| crystal | space group | system | experimental value | theory | remark | result |
|---|---|---|---|---|---|---|
| SrGaGeH | #156 | - | - | PBEsol | - | incompressibility 53 GPa |
| Ti2CS | P63/mmc | - | resistivity = 52 μΩ cm (MAX phase, 300 K, residual resistivity ratio 2.3) | PBEsol | - | 300 K lattice-scattering resistivity in the basal plane 13.87 μΩ·cm; c-axis ρe-ph at 300 K 17.01 μΩ·cm; EPC constant λ 0.114; electronic mean free path ℓ at 300 K 20.59 nm |
| rock-salt TaC | Fm-3m | - | volume = 11.04 Å³/atom (diffraction) | PBE | - | mean atomic volume 11.2 A^3/atom |
| GaAlSb2 | P-4m2 | - | - | vdW-DF-cx | doubtful | electron effective mass 0.04 m_e |
| LiI | #186 | - | - | PET-OMAD-S (machine-learned potential) | - | ΔE relative to the B1 phase 7.43 meV atom⁻¹ |
| CaAl2C2 | P-3m1 | - | - | PBEsol | - | hole eff. mass (directional harmonic avg.) 0.462 m_e |
| hexagonal CdSe | - | - | hole mass = 0.6 m_e (density-of-states) | LDA | - | hole eff. mass (directional harmonic avg.) 0.137 m_e |
| ordered Ga0.25Al0.75As | #160 | - | - | PBEsol | - | C33 140.9 GPa; C44 35.49 GPa; ν_VRH 0.263; Vickers hardness (empirical model) 6.086 GPa; longitudinal wave speed cL in a polycrystal 5.538 km s⁻¹; polycrystalline shear wave velocity 3.141 km s⁻¹ |
| K | Im-3m | - | volume = 75.62 Å³/atom (diffraction) | LDA | - | mean atomic volume 61.5 A^3/atom |
| LaZn | #221 | -0.5% (110) biaxial strain | unstrained LaZn (B2, Pm-3m): band gap = 0 eV (a metal, no gap) | PBE | - | calculated Eg 0.00 eV |
| TaVMoP3 | #174 | - | - | PBEsol | - | ρ0λ within the basal plane 15.03 10⁻¹⁶ Ω m²; ρ0 × λ (∥ c) 15.25 10⁻¹⁶ Ω m²; ν_VRH 0.237; longitudinal wave speed cL in a polycrystal 6.907 km s⁻¹; polycrystalline shear wave velocity 4.056 km s⁻¹; Debye temperature ΘD from the average sound velocity 553.2 K |
| NbSiAs | #129 | +2% (001) biaxial strain, out-of-plane dimension fixed | - | r²SCAN | - | ρ0 × λ (∥ c) 51.83 10⁻¹⁶ Ω m²; ΔE vs. the undeformed cell 15.11 meV atom⁻¹; ⟨σ∥⟩ (tension positive) 7.121 GPa |
| NbSiC2 | #115 | - | - | MACE-MPA-0 (machine-learned potential) | - | E_form 0.14 eV atom⁻¹ |
| GaAl2BN4 | #121 | - | - | rVV10 | - | hole eff. mass (directional harmonic avg.) 0.618 m_e |
| ScAuGe | #216 | keeping the ScAuSn lattice | - | r²SCAN | - | calculated Eg 0.19 eV |
| CaPt5 | #191 | - | a = 5.322, c = 4.368 Å | PBEsol | - | mass density 15.76 g cm⁻³; avg. NN distance rNN 2.730 Å; a-axis length 5.314 Å; lattice parameter c 4.375 Å; ⟨dNN⟩ (Ca site, 18-fold coordination) 3.317 Å |